DFT results

At the r²SCAN level, CaBiO3(010) (#14) (12.0 Å thick) shows a surface energy of 0.61 J/m^2.

At the r²SCAN level, Rh2ZnB(110) (#63) (5.6 Å thick) shows a mean nearest-neighbour distance of 2.176 Å, a slab thickness between the outermost nuclei of 4.585 Å and a minimum nearest-neighbour distance of 2.022 Å.

At the HSE level, Cd5ZnS2Se4 (#157) shows a theoretical energy band gap of 1.88 eV.

At the GGA-PBEsol level, TiAu4 (#87) shows an enthalpy of formation of -0.33 eV per atom.

According to GGA-PBEsol, the (001) surface of ScNi4As2 (P42/mnm) (7.4 Å film) has an electronic DOS in a window of about ±0.2 eV centered on the Fermi energy of 0.958 states/eV per atom.

At the HISS+SOC level, Be(Ru) in B20 RuGe (x_Be = 25%) shows a theoretical largest energy gap near the Fermi level of 0.529 eV and a theoretical electronic gap between occupied and empty levels of 0.529 eV. When undoped RuGe (B20 cubic, P213) is measured, the band gap is 0.15 eV (ceramic, electrical resistivity).

According to rev-vdW-DF2, Pb(Co) in Co2FeAl (#225) (substitution level 1/16) has an electronic DOS in a window of about ±0.4 eV centered on the Fermi energy of 0.698 states/eV per atom, a spin polarization near the Fermi level of -42.65 % and a highest spin magnetic moment among all atomic sites of 2.712 Bohr magnetons.

At the r²SCAN level, Ca2HfO4 (#55) shows a cell volume per atom of 13.1 A^3/atom.

According to DFT-LDA, Ge(Al) in Cu2ZnAlSe4 (#121) (substitution level 1/4) has an electronic DOS in a window of about ±0.4 eV centered on the Fermi energy of 0.437 states/eV per atom.

At the r2SCAN+D3(BJ) level, an atomically thin sheet of ordered WS0.5Te1.5 (#6) (2-layer slab) shows a cleavage energy of 0.43 J/m^2.

According to r²SCAN, Au(Ni) in CrMn2Ni (#225) (substitution level 1/8) (remark: doubtful) has an electronic DOS in a window of about ±0.4 eV centered on the Fermi energy of 0.763 states/eV per atom, a spin polarization near the Fermi level of -4.68 %, a net spin magnetisation per cell of 43.85 Bohr magnetons and a highest spin magnetic moment among all atomic sites of 3.493 Bohr magnetons.

According to HSE12, the (11-20) surface of RhPt2Ga2 (P-3m1) (8.2 Å film) has a theoretical energy band gap of 0.00 eV.

According to r²SCAN, C(P) in Ba4GeP (#123) (substitution level 1/4) has an electronic DOS in a window of about ±0.4 eV centered on the Fermi energy of 0.492 states/eV per atom.

According to AM05, VPt3(0001) (#194) (4.5 Å thick) (remark: doubtful: it includes the strain energy of another functional's geometry) has a surface energy of 2.13 J/m^2.

At the PET-OMat-S (machine-learned potential) level, Au4In2SnSb (#25) shows an enthalpy of formation of -0.17 eV per atom.

At the GGA-PBEsol level, Sr4Cu3AgZn2 (Cm) shows a theoretical density of 5.358 g/cm3, a mean nearest-neighbour distance of 2.759 Å, an a of 7.329 Å, a b-axis length of 9.455 Å, a unit cell dimension c of 7.294 Å and a β angle of the conventional unit cell of 107.0 deg.

According to r²SCAN, ZrTi5Pt4Ni2 (#6) has an enthalpy of formation of -0.82 eV per atom.

At the HSE level, Ga(Si) in Ag3SiTe4 (#121) (substitution level 1/5) shows an electronic DOS in a window of about ±0.4 eV centered on the Fermi energy of 0.478 states/eV per atom.

At the rev-vdW-DF2 level, N(C) (next to 3 Hf and 3 Ti) in Hf3TiC2S2 (#156) (substitution level 1/8) shows an electronic DOS in a window of about ±0.4 eV centered on the Fermi energy of 0.267 states/eV per atom.

According to SCAN+rVV10, Cd2Hg3S2Te3(11-20) (#160) (8.8 Å thick) (remark: doubtful: it includes the strain energy of another functional's geometry) has a surface energy of 0.24 J/m^2.

At the r2SCAN+SOC level, neutral V(Al) (site 1 of 3) in Hf2CoAl8 (#123) (cell size N_atoms = 33) shows an electronic DOS in a window of about ±0.4 eV centered on the Fermi energy of 0.325 states/eV per atom.

According to r²SCAN, a neutral H interstitial in Cs2Au2SnS4 (Fddd) (36-atom cell) has a theoretical largest energy gap near the Fermi level of 0.882 eV and a theoretical electronic gap between occupied and empty levels of 0.586 eV.

At the DFT-LDA level, In3GaTeSeS2 (Pm) shows a hole effective mass m_h* harmonically averaged over directions of 0.359 m_e.

At the vdW-DF2 level, LuBiO4(001) (#13) (10.8 Å thick) (remark: doubtful: it includes the strain energy of another functional's geometry) shows a surface energy of 0.99 J/m^2.

According to PBEsol+D3(BJ), CaZnCdTeO6 (#146) has a hole effective mass m_h* harmonically averaged over directions of 2.871 m_e.

At the WC level, TiPdPb (#216) shows a theoretical largest energy gap near the Fermi level of 0.376 eV and a theoretical electronic gap between occupied and empty levels of 0.376 eV.

At the DFT-LDA level, a (100) thin film of Al2BP3 (ca. 7 Å thick, in the ordered crystal's own setting, outermost P sites occupied by N) shows a conduction band minimum below the vacuum level of 4.21 eV.

According to MACE-MPA-0+D3(BJ) (machine-learned potential), an atomically thin sheet of ordered Zr0.5Ti0.5I2 (#8) (3-layer slab) has a cleavage energy of 0.33 J/m^2.

According to GGA-PBEsol, the (100) surface of V3C (Pnma) (8.2 Å film) has a work function Φ of 3.72 eV.

At the r²SCAN level, neutral Nb(i) in NiNb2S6 (#12) (cell size N_atoms = 27) shows an electronic DOS in a window of about ±0.4 eV centered on the Fermi energy of 0.287 states/eV per atom.

According to r²SCAN, neutral V(Si) (site 11 of 15) in ordered Sn0.0625Si0.9375 (#8) (cell size N_atoms = 48) (remark: doubtful: the moment doesn't fit the electron count, so bands are partly filled on this k-mesh) has a net spin magnetisation per cell of 0.625 Bohr magnetons and a highest spin magnetic moment among all atomic sites of 0.142 Bohr magnetons.

According to PBEsol+DMFT, Pb(Rh) in RhFeNi2O6 (#146) (substitution level 1/4) has a max. long-lived d moment (PM state) of 4.565 Bohr magnetons and an instantaneous d-shell moment (maximum over sites) of 4.618 Bohr magnetons.